{"formula": "orthorhombic SnCoY(100) surface", "sg": "Pnma", "case": "slab thickness = 10.8 Å", "xc": "r²SCAN", "E_vac − EF [eV]": 4.31}
{"formula": "hexagonal Ga6LaCa2(10-10) surface", "sg": "P6/mmm", "case": "slab thickness = 6.4 Å", "xc": "HSE06", "E_vac − EF [eV]": 3.98}
{"formula": "rutile molybdenum(IV) oxide(101) surface", "sg": "P42/mnm", "case": "slab thickness = 10.4 Å", "xc": "vdW-DF2", "remark": "doubtful", "E_vac − EF [eV]": 4.69, "lab value": "MoO2 (monoclinic distorted rutile, P21/c): work function = 5.15 eV (VLEED)"}
{"formula": "hexagonal Zn4Sc3Si2(10-10) surface", "sg": "P-62m", "case": "slab thickness = 22.2 Å", "xc": "LDA", "E_vac − EF [eV]": 3.21}
{"formula": "tetragonal CrMoW(100) surface", "sg": "P4/nmm", "case": "slab thickness = 7.6 Å", "xc": "r²SCAN", "E_vac − EF [eV]": 3.99}
{"formula": "Pd4Au5", "sg": "I4/mmm", "case": "(110) surface, 12.0 Å film", "xc": "HISS", "E_vac − EF [eV]": 5.34}
{"formula": "palladium(311) surface", "case": "slab thickness = 5.8 Å", "xc": "r²SCAN", "E_vac − EF [eV]": 4.92, "lab value": "Pd (Fm-3m): work function = 4.98 eV"}
{"formula": "rhombohedral Ni5Pt3(11-20) surface", "sg": "R3m", "case": "slab thickness = 4.0 Å", "xc": "PBEsol", "E_vac − EF [eV]": 4.96}
{"formula": "hexagonal NaRb2P(10-10) surface", "sg": "P63/mmc", "case": "slab thickness = 18.2 Å", "xc": "PBEsol+D3", "E_vac − EF [eV]": 2.27}
{"formula": "tetragonal InZnAgTi(110) surface", "sg": "P4mm", "case": "slab thickness = 4.2 Å", "xc": "HSE06", "E_vac − EF [eV]": 4.18}
{"formula": "rhombohedral Al7In6(10-11) surface", "sg": "R-3m", "case": "slab thickness = 9.5 Å", "xc": "mBEEF", "E_vac − EF [eV]": 4.18}
{"formula": "rhombohedral Ti2Se3(10-11) surface", "sg": "R-3c", "case": "slab thickness = 10.3 Å", "xc": "PBEsol", "E_vac − EF [eV]": 5.03}
{"formula": "tetragonal RhTa8(110) surface", "sg": "I4/mmm", "case": "slab thickness = 13.6 Å", "xc": "HSEsol", "E_vac − EF [eV]": 5.00}
{"formula": "tetragonal Ru2VNb(110) surface", "sg": "P4/mmm", "case": "slab thickness = 6.2 Å", "xc": "HISS", "E_vac − EF [eV]": 4.71}
{"formula": "D024 TiPt3", "sg": "P63/mmc", "case": "(0001) surface, 15.7 Å film", "xc": "HSE06", "E_vac − EF [eV]": 5.34, "lab value": "TiPt3 (Pm-3m): work function = 5.02 eV (single crystal, (111) face, ultraviolet photoelectron spectroscopy)"}
{"formula": "tetragonal NiMoSrP2(100) surface", "sg": "I-4m2", "case": "slab thickness = 5.8 Å", "xc": "HISS", "remark": "doubtful", "E_vac − EF [eV]": 3.95}
{"formula": "hexagonal AgHf6Sb2(10-10) surface", "sg": "P-62m", "case": "slab thickness = 20.0 Å", "xc": "HSE06", "E_vac − EF [eV]": 4.02}
{"formula": "tetragonal Ta3Zr2C5(110) surface", "sg": "I4/mmm", "case": "slab thickness = 9.1 Å", "xc": "r²SCAN", "E_vac − EF [eV]": 3.41}
{"formula": "Au3Cu2", "sg": "C2/m", "case": "(001) surface, 4.5 Å film", "xc": "PBEsol", "remark": "doubtful: the k-mesh, or the interpolation on it, may be too coarse", "E_vac − EF [eV]": 4.80}
{"formula": "monoclinic W4Nb(110) surface", "sg": "C2/m", "case": "slab thickness = 4.2 Å", "xc": "optB88-vdW", "E_vac − EF [eV]": 4.67}
{"formula": "KPtF6", "sg": "R-3", "case": "(11-20) surface, 7.4 Å film", "xc": "LDA", "E_vac − EF [eV]": 8.32}
{"formula": "tetragonal Al5Pt4Rh(101) surface", "sg": "P4/m", "case": "slab thickness = 5.6 Å", "xc": "PBEsol", "E_vac − EF [eV]": 4.54}
{"formula": "Hf3RuZn2", "case": "(110) film, about 9 Å thick, with Os for the outermost Ru", "xc": "HLE17", "E_vac − EF [eV]": 4.59}
{"formula": "orthorhombic ZnFe5(010) surface", "sg": "Cmmm", "case": "slab thickness = 11.8 Å", "xc": "PBEsol", "E_vac − EF [eV]": 4.97}
{"formula": "hexagonal CoIrTa(10-10) surface", "sg": "P63/mmc", "case": "slab thickness = 7.3 Å", "xc": "r²SCAN", "E_vac − EF [eV]": 3.68}
{"formula": "ReMoS4", "case": "neutral antisite Mo on the Re sublattice (site 2 of 2) in a sheet, 36-atom host supercell", "xc": "r²SCAN+SOC", "remark": "doubtful: a missing or small moment may come from starting with too little spin, or none", "E_vac − EF [eV]": 4.58}
{"formula": "tetragonal NbTi2(001) surface", "sg": "I4/mmm", "case": "slab thickness = 4.4 Å", "xc": "LDA", "E_vac − EF [eV]": 3.51}
{"formula": "orthorhombic Pt2CoFe(110) surface", "sg": "Pmmm", "case": "slab thickness = 4.3 Å", "xc": "PBEsol", "E_vac − EF [eV]": 5.28}
{"formula": "monoclinic Al2GaTi3(100) surface", "sg": "C2/m", "case": "slab thickness = 4.2 Å", "xc": "PBEsol", "E_vac − EF [eV]": 4.14}
{"formula": "tetragonal FeMoTi2(110) surface", "sg": "P4/mmm", "case": "slab thickness = 4.3 Å", "xc": "r²SCAN", "E_vac − EF [eV]": 4.13}
{"formula": "monoclinic Sn2Ni3Sb2(010) surface", "sg": "Cm", "case": "slab thickness = 10.1 Å", "xc": "r²SCAN+rVV10", "E_vac − EF [eV]": 4.68}
{"formula": "tetragonal SnIr2U2(100) surface", "sg": "P4/mbm", "case": "slab thickness = 11.4 Å", "xc": "PBEsol", "E_vac − EF [eV]": 3.29}